Calculated properties

crystal	space group	case	method	remark	theoretical band gap [eV]	experimental value
cubic Zr$_3$HfC$_4$	Pm-3m, #221	+2.4% biaxial strain parallel to (110), zero out-of-plane strain	PBE	-	0.00	-
WS2	-	sheet	GFN1-xTB (tight binding)	-	0.00	-
monoclinic Al$_6$CuRu$_2$	C2/m, #12	under +1.5% shear between [010] and [100]	r²SCAN	-	0.00	-
Sc3InN4	Cmmm	-2% uniaxial strain along [001]	GW (G0W0 from PBE)	-	1.71	-
AuSn2	Fm-3m	on the lattice of IrSn2	LDA	-	0.00	unstrained AuSn2 (Pbca): band gap 0 eV (a metal, no gap)
Ir2Cl3Br3	Pm	-	HSE03	-	2.26	-
sinoite (Si$_2$N$_2$O)	-	biaxial ε$_∥$ = -1%, (100) plane	r²SCAN	-	5.74	-
monoclinic Si$_3$Ge$_3$N$_8$	Pm, #6	under +1.5% shear between [100] and [010]	HSE06@PBE	-	4.57	-
trigonal MoW$_2$TaN$_4$	P3m1, #156	biaxial ε$_∥$ = +1.2%, (0001) plane	r²SCAN	-	0.00	-
alpha-Sn	-	under an applied pressure of 6 GPa	PBEsol	-	0.00	Sn (α, Fd-3m) at ambient pressure: band gap 0.0 eV (0 K)
Ga2TeSe	Fmmm	+1% biaxial strain in the (001) plane	r2SCAN0	doubtful: the step to a band edge, which was taken from another method's bands, may not hold here	1.37	GaTe0.5Se0.5 (alloy, monoclinic, C2/m): band gap 1.8 eV (nanostructure, photoluminescence)
orthorhombic PbGePBr	Pmn2$_1$, #31	biaxial ε$_∥$ = -1%, (010) plane	r2SCAN+rVV10	-	0.64	-
orthorhombic WV$_2$Ge$_6$	C222, #21	-	LDA	-	0.00	-
hexagonal SrHCl	P6$_3$/mmc, #194	-	HSE03	-	4.56	-
trigonal TiSi$_2$C$_2$Sn	P3m1, #156	-	TPSS	-	0.00	-
HfTiN	Cmmm	-3% biaxial strain in the (100) plane	rSCAN	-	0.00	-
tetragonal PtRb$_2$H$_4$	I4/mmm, #139	using the K$_2$PtH$_4$ cell parameters	WC	-	2.62	-
simple cubic Bi	-	-	PBEsol	-	0.00	Bi (phase not stated): band gap 0.8 eV (monolayer, planar honeycomb bonded to SiC(0001), topologically nontrivial gap)
hexagonal MoWS$_2$Se$_2$	P-6m2, #187	under an applied pressure of 6 GPa	PBE0	-	1.62	MoWS2Se2 (alloy, P63/mmc): optical gap 1.74 eV (nanostructure, UV-Vis absorbance)
Li2BiNbO6	Amm2	-	PBE	-	0.32	-
L12 Ni$_3$Pt	-	under an applied pressure of 2 GPa	TPSS	-	0.00	-
LaPd2Ga3	P6/mmm	+2.4% biaxial strain in the (10-10) plane, other dimensions held	LAK	-	0.00	-
trigonal GaInAs$_2$	P3m1, #156	-	PBEsol+D3(BJ)	-	0.00	Ga0.5In0.5As (alloy, F-43m): band gap 0.72 eV (polycrystal, 300 K, direct, n = 5e16 to 2.5e18 cm-3, photoconductivity)
FeNbSb half-Heusler	-	-	GW (G0W0 from PBEsol)	-	0.36	band gap 0.41 eV (room-temperature FTIR reflectance)